First-principles data

Ba3SiO5 (P-43m, #215) / DFT (PBEsol) / cell volume per atom 18 Å³/atom; vs experiment: Ba3SiO5 (I4/mcm): volume 16.62 Å³/atom (diffraction)
NaCl-type NpAs / OFR2 / DOS within ~0.2 eV of E_F 1.863 states/eV per atom / Fermi-surface average of v_F 1.079 10⁵ m/s / spin polarisation near the Fermi level 84.92 % / largest on-site spin moment 3.602 Bohr magnetons; vs experiment: ordered moment 2.5 μB (NaCl type, for Np)
Ag3Co7 (Amm2, #38) / DFT (PBEsol) / E_form 0.3 eV atom⁻¹
L21 GaCo2V / DFT-LDA / DOS within ~0.2 eV of E_F 0.753 states/eV per atom / Fermi-surface average of v_F 1.943 10⁵ m/s / spin polarisation near the Fermi level 36.40 % / largest on-site spin moment 0.839 Bohr magnetons
RuAl12 (Im-3), (001) surface, 11.2 Å film / HSE06 hybrid DFT / workfunction 4.0 eV
Zr3AuC (Cmcm), (110) surface, 12.9 Å film / r2SCAN meta-GGA / DOS within ~0.2 eV of E_F 0.618 states/eV per atom
CaHOF(100) (Pmn21, #31), 10.6 Å thick film / HSE06 hybrid DFT / surface energy 0.8 J/m2
CdMg2S2Se (Cmc21, #36) / mTASK / reciprocal of the direction-averaged inverse hole effective mass 0.935 m0 / median energy of optical transitions 9.085 eV
CoBaO3(100) (Cmcm, #63), 8.5 Å thick film / DFT (PBEsol) / DOS within ~0.2 eV of E_F 0.653 states/eV per atom / spin polarisation near the Fermi level -45.18 % / largest on-site spin moment 1.643 Bohr magnetons
Al3Ru5Ti2(110) (P2/m, #10), 11.1 Å thick film / HISS / theoretical bandgap 0.0 eV
Al5Ni2Nb (C2/m, #12), iron replacing nickel, 1 of 8 replaced / vdW-DF2 (remark: doubtful: it includes the strain energy of another functional's geometry) / ΔE_sub 0.6 eV
NiSr4S6 (R-3c, #167) / DFT-LDA (remark: doubtful: it includes the strain energy of another functional's geometry) / E_form -1.8 eV atom⁻¹
Al3PdIrNiZr3 (P-6, #174) / DFT-LDA / E_form -0.8 eV atom⁻¹
SnInPd5Ni (Amm2, #38) / r2SCAN meta-GGA / DOS within ~0.4 eV of E_F 0.665 states/eV per atom / energy relative to the composition-weighted average of Ni6InSn and Pd6InSn in their P-6m2 forms 27.08 meV/atom
CdCs2GeTe4(100) (I-42m, #121), 18.0 Å thick film / HSE06 hybrid DFT / average nearest-neighbor distance 2.924 Å / distance between the top and bottom atomic planes of the slab 16.68 Å / shortest interatomic distance 2.597 Å
Zr10Ga6N (P-31m) / DFT (PBEsol) (remark: without LO-TO splitting) / highest phonon wavenumber at q = 0 (without LO–TO splitting) 444 1/cm